DFT results

MoPd3 (I4/mmm) by DFT (r2SCAN) → bulk modulus 231 GPa
LiRhAl2 (Fm-3m) by DFT-PBEsol → bulk modulus 129 GPa
rocksalt strontium selenide (Fm-3m) by PET-OMAD-S (machine-learned potential) → bulk modulus 41 GPa [experiment: bulk modulus 45 GPa (powder, high-pressure X-ray diffraction)]
Ta1 Ti1 W2 (Pmmm) by EAM (force field) → bulk modulus 209 GPa
Be1 Hg1 Te3 Zn1 (P3m1) by DFT-PBEsol → bulk modulus 49 GPa
TiTa2 (Cmcm) by DFT-PBEsol → bulk modulus 173 GPa
cubic zinc sulphide, +1% biaxial strain in the (001) plane by DFT-PBEsol → bulk modulus 78 GPa [experiment: unstrained ZnS (cubic, F-43m): bulk modulus 76.5 GPa (single crystal, 293 K, from single-crystal elastic constants)]
C2 Mo1 Ti1 V1 (R3m) by PET-OMat-S (machine-learned potential) → bulk modulus 225 GPa
Si1 Ti1 Zr1 (R3m) by DFT-PBEsol → bulk modulus 106 GPa
CdSe (Cmc21) by DFT-PBEsol → bulk modulus 52 GPa [experiment: CdSe (P63mc): bulk modulus 53 GPa]
Pd3Lu (Pm-3m) by DFT-PBEsol → bulk modulus 158 GPa
brucite MgH2O2 by PBE+D3(BJ) → bulk modulus 57 GPa [experiment: bulk modulus 42 GPa (quasi-hydrostatic compression)]